| crystal | space group | case | functional | result |
|---|---|---|---|---|
| BeZnSn2As4 | I-4 | - | r2SCAN | formation energy -0.25 eV/atom |
| KTl(CN)4 | I41/a | - | r2SCAN+rVV10 | density 2.94 g/cm³; energy above competing phases 516 meV/atom; cohesive energy 4.99 eV/atom |
| scandium titanium rhodium boride (Sc₈Ti₉RhB₃₆) | R3̄m, no. 166 | (101̄4) surface plane | PBEsol | surface energy 3.29 J/m2 |
| KGd(CO₃)₂ | Pmc2₁, no. 26 | - | PBEsol ΔSCF, scaled to measurement | estimated energy of Ce³⁺'s lowest 4f-5d absorption 3.59 eV |